Calculated properties

- GaB2Al3N6 (#157): PBE conduction-band effective mass 0.42 m₀
- (001) α-tungsten silicide surface, 11.7 Å slab: PBE (remark: doubtful: it includes the strain energy of another functional's geometry) surface formation energy 2.53 J m⁻²
- Ge4SnSiN8 (R3m): rVV10 V/N 10.9 A^3/atom
- CaCl2-type GeO2 (Pnnm), F substituting for O, under -1% of biaxial strain in the (100) plane, 1 in 16: PBEsol+D3(BJ) (remark: doubtful: it includes the strain energy of another functional's geometry) substitution energy E_sub 1.38 eV
- Nb4Co4Sn3Pb (P-43m): PBEsol ΔHf -0.29 eV/atom
- GaAlNP (#156), oxygen on the nitrogen site, 1-in-9 replacement: PBE (remark: doubtful) cell spin magnetic moment 0.480 μ_B, highest spin magnetic moment among all atomic sites 0.016 μ_B
- HfTe2 (hafnium(IV) telluride) (#164), 2D form, N = 2 layers: LDA cleaving energy 0.36 J m⁻²
- monoclinic aluminum orthoniobate: PBEsol V/N 11.8 A^3/atom
- ordered PbS0.8Se0.2 (#12): r2SCAN V/N 27.2 A^3/atom
- FeCoNi intermetallic (#156): PET-OMat-S (machine-learned potential) (remark: without LO-TO splitting) highest phonon wavenumber at q = 0 (without LO–TO splitting) 266 1/cm
- tetragonal FeTe (P4/nmm), sheet, 4 layers: PBE+D3(BJ) E_vac − EF 4.31 eV [expt.: FeTe (P4/nmm): work function 4.43 eV (film, 10 layers, (001) face, UPS)]
- Zr4TiC5 (C2/m), (100) surface, 14.2 Å film: PW91 electronic density of states near the Fermi level (within about 0.2 eV) 0.351 states/eV per atom
- MoN (P63/mmc): LDA electronic density of states near the Fermi level (within about 0.4 eV) 0.427 states/eV per atom
- (11-20) ordered Sc0.5Ga0.5N surface (#156), 5.0 Å slab: PBEsol conduction band minimum below the vacuum level 2.90 eV
- GeSi4C4Sn (#160): PET-OMat-S (machine-learned potential) ΔHf 0.27 eV/atom
- (100) TiNiGeSi surface (#31), 3.8 Å slab: r2SCAN surface formation energy 1.31 J m⁻²